Calculated properties

We ran r2SCAN+rVV10 on hexagonal Y2O3 [P-3m1] and found that its atomic volume is 13.4 A^3/atom. As measured, Y2O3 (Ia-3) has a volume of 14.89 Å³/atom (diffraction).
We ran rVV10 on monoclinic Hf2TiSe6 [C2/m] (remark: doubtful) and found that its lowest optical phonon frequency at Γ (imaginary shown as negative) is -59.36 cm^-1.
We ran r²SCAN on BaAl2O4 [C2] (-2.4% uniaxial strain along [001]) (remark: without LO-TO splitting) and found that its highest optical phonon frequency at Γ is 996 cm^-1.
When monoclinic Cd3HgS3Se [Pm] is calculated with Stillinger-Weber (force field), the bulk modulus B0 is 60 GPa.
When tetragonal MgZnO2 [P-4m2] (at 3 GPa) is calculated with AM05, the calculated band gap Eg is 2.08 eV. Experimentally, Mg0.5Zn0.5O (alloy) has a band gap of 4.5 eV (film).
When tetragonal ZnInAl [P4/nmm] is calculated with PET-OMAD-S (machine-learned potential), the lowest optical phonon frequency at Γ (imaginary shown as negative) is 69.72 cm^-1.
When hexagonal ScSe [P-6m2] is calculated with rev-vdW-DF2, the atomic volume is 20.4 A^3/atom. Experimentally, ScSe (Fm-3m) has a volume of 20.09 Å³/atom (diffraction).
When trigonal MoCl6 [P-31m] (at 1.5 GPa) is calculated with PBE0, the calculated band gap Eg is 2.50 eV.
We ran HSE on monoclinic Cd3SbBr3 [Pm] and found that its calculated band gap Eg is 1.30 eV.
We ran r²SCAN on NiAl5 [I4/mcm] and found that its mass per unit volume is 3.462 g cm⁻³, its average nearest-neighbor distance is 2.517 Å, its a is 6.167 Å, its cell length c is 9.767 Å and its mean distance between the nickel site and the 10 closest atoms is 2.532 Å.
When Au5Ag [P-62m] is calculated with DFT-LDA, the atomic volume is 16.6 A^3/atom.
When tetragonal LaCuSb [I41md] (on the lattice of LaPtSb) is calculated with HSE, the calculated band gap Eg is 0.00 eV.